Calculated properties

Crystal & Symmetry & Case & Method & Remark & Result & experiment \\
\hline
LiRh3 & Imm2 & +1.6% biaxial strain in the (100) plane & PBE & - & computed VBM–CBM gap 0.00 eV & - \\
tetragonal Zr4Ni3P8 & P-4m2, #115 & - & PBE & - & N(E) within ~0.4 eV of E_F 0.396 states/eV per atom & - \\
monoclinic Rb2AgPO4 & P21/m, #11 & at 3 GPa & r2SCAN & - & computed VBM–CBM gap 2.95 eV & - \\
monoclinic HfPtS4 & P2/m, #10 & +2.4% biaxial strain parallel to (100) & PBE+D3(BJ) & - & lowest Γ-point phonon frequency excluding acoustic modes (imaginary reported as negative) -75.21 cm⁻¹ & - \\
cubic PtAu & Fd-3m, #227 & - & PBEsol & - & formation energy 0.03 eV/atom & - \\
tetragonal CaSrZr2O6 & P4/mmm, #123 & - & MACE-MPA-0+D3(BJ) (machine-learned potential) & - & formation energy -3.36 eV/atom & - \\
AlN & - & - & LDA & - & volume 10.1 Å^3/atom & volume 10.43 Å³/atom (diffraction) \\
monoclinic Li4Nb3V5O16 & Cm, #8 & - & r2SCAN & - & magnetic moment 0.08 μ_B/atom & - \\
WMoS4 & - & sheet & HSE06@PBE & - & ionization potential (IP) 6.03 eV & - \\
hexagonal GeSiO4 & P63, #173 & - & PBE & - & electron band mass 0.55 mₑ & - \\
hexagonal LaRu3Si2 & P6/mmm, #191 & +2% biaxial strain parallel to (10-10) & PBEsol & - & N(E) within ~0.2 eV of E_F 0.982 states/eV per atom; E_strained − E_unstrained 12.35 meV/atom; avg. in-plane stress (+ = tension) 5.766 GPa & - \\
tetragonal NaCuHgTe2 & P-4m2, #115 & - & PBEsol & - & computed VBM–CBM gap 0.00 eV & - \\
cubic V6GeSi & Pm-3, #200 & -0.5% [001] uniaxial strain & PBE & - & N(E) within ~0.2 eV of E_F 1.413 states/eV per atom; E_strained − E_unstrained 0.154 meV/atom; uniaxial stress (+ tensile, − compressive) -0.923 GPa & - \\
CdMnSeTe & Cm & - & PBEsol & - & distance from cadmium to the closest atom in its first coordination shell 2.642 angstrom; distance from cadmium to the furthest atom in its first coordination sphere 2.806 angstrom & - \\
VAlO3 & R3c & spins alternating (0001) planes & PBE & - & D_calc 4.390 g/cm3; ⟨d_NN⟩ 1.901 angstrom & - \\
AuCuIn2O4 & C2/m & -2.4% uniaxial strain along [100] & PBEsol & - & computed minimum direct band gap 0.415 eV & - \\
tetragonal Hf2Ag & I4/mmm, #139 & - & CHGNet 0.3.0 (machine-learned potential) & doubtful: it relaxed to a cell whose proportions differ from the given one's by over 8% & lowest Γ-point phonon frequency excluding acoustic modes (imaginary reported as negative) 73.23 cm⁻¹ & - \\
trigonal PtCoPd & P3m1, #156 & - & WC & - & magnetic moment 0.87 μ_B/atom & - \\
SC16 GaAs & - & at 4 GPa & Tersoff (force field) & doubtful: the result may have an error that comes from the set-up or the analysis & lowest Γ-point phonon frequency excluding acoustic modes (imaginary reported as negative) 70.54 cm⁻¹ & - \\
rhombohedral BaTiO3 & R3m, #160 & - & LAK & doubtful: it includes the strain energy of another functional's geometry & energy difference ΔE with respect to the C2221 phase 3.71 meV/atom & - \\
tetragonal Ba2ZrHfO6 & P4/mmm, #123 & - & PBE & - & volume 14.9 Å^3/atom & - \\
trigonal SnTiS4 & P3m1, #156 & - & PBE & - & direction-averaged hole mass m_h (harmonic mean) 0.236 mₑ & - \\
monoclinic Pb2SnO3 & P21/m, #11 & -3.6% [100] uniaxial strain & rev-vdW-DF2 & - & electron band mass 0.29 mₑ & - \\
cubic SrSe & Fm-3m, #225 & lattice fixed to that of SrTe & PBEsol & - & computed VBM–CBM gap 2.11 eV & unstrained SrSe (NaCl type, Fm-3m): optical gap 3.73 eV (300 K, absorption edge) \\